Calculated properties

## thenardite (Na2SO4) [Fddd]
PBE0 results
calculated smallest direct band-gap energy Eg,dir: 7.79 eV

## Hg₃Tl₂Se₄ [C2/c]
optB88-vdW results
calculated smallest direct band-gap energy Eg,dir: 0.98 eV
measured: optical gap = 1.57 eV (at an unstated temperature)

## CsIO3 [R3m], on the r2SCAN structure
CAM-B3LYP results
calculated smallest direct band-gap energy Eg,dir: 7.26 eV
measured: band gap = 4.2 eV (powder)

## calcium zinc oxysulfide [P6₃mc], geometry optimized with r2SCAN
G₀W₀@PBE results
calculated smallest direct band-gap energy Eg,dir: 4.28 eV
measured: band gap = 3.7 eV (hexagonal)

## Zn2PN3 [Cmc21]
HSE results
calculated smallest direct band-gap energy Eg,dir: 4.97 eV

## Zn2Mo3O8 [P63mc], on the r2SCAN+U structure
r2SCANh results
calculated smallest direct band-gap energy Eg,dir: 2.68 eV
measured: smallest direct gap = 1.9 eV (single crystal, photoelectrochemical photocurrent spectrum)

## Cs₄GeP₄Se₁₂ [Pca2₁], geometry from r2SCAN plus rVV10 nonlocal correlation
HSE results
remark: it relaxed far from the starting structure
calculated smallest direct band-gap energy Eg,dir: 2.14 eV

## tetraindium tritelluride [Pnnm], geometry from r2SCAN plus rVV10 nonlocal correlation
B3LYP results
calculated smallest direct band-gap energy Eg,dir: 0.83 eV
measured: band gap = 0.48 eV (In4Se3 type, orthorhombic, direct)

## CdCs₂Ge₃S₈ [P2₁2₁2₁], geometry from r2SCAN plus rVV10 nonlocal correlation
CAM-B3LYP results
calculated smallest direct band-gap energy Eg,dir: 6.16 eV
measured: band gap = 3.38 eV (orthorhombic)

## alpha-NiS [P63/mmc]
LAK results
calculated smallest direct band-gap energy Eg,dir: 1.61 eV

## CsYZnSe3 [Cmcm], on the r2SCAN+rVV10 structure
r2SCANh results
calculated smallest direct band-gap energy Eg,dir: 3.22 eV
measured: optical gap = 2.41 eV (orthorhombic, (010) face)

## calcium aluminum silicon nitride [Cc], geometry optimized with r2SCAN
evGW0 results
calculated smallest direct band-gap energy Eg,dir: 5.94 eV
measured: CaAlSiN3 (orthorhombic, Cmc21): band gap = 4.91 eV

## 1T-platinum disulphide
BLYP results
remark: it relaxed far from the starting structure
calculated smallest direct band-gap energy Eg,dir: 1.77 eV

## SrMgF4 [P21], on the r2SCAN structure
G₀W₀@r2SCAN, plus r2SCAN's shift by spin-orbit coupling results
calculated smallest direct band-gap energy Eg,dir: 11.58 eV

## chalcopyrite zinc tin diarsenide [I4̄2d]
PBE0 results
calculated smallest direct band-gap energy Eg,dir: 1.24 eV
measured: band gap = 0.73 eV (chalcopyrite, at Γ)

## K₄GeP₄S₁₂ [C2/c], geometry from r2SCAN plus rVV10 nonlocal correlation
G₀W₀@PBE results
calculated smallest direct band-gap energy Eg,dir: 3.78 eV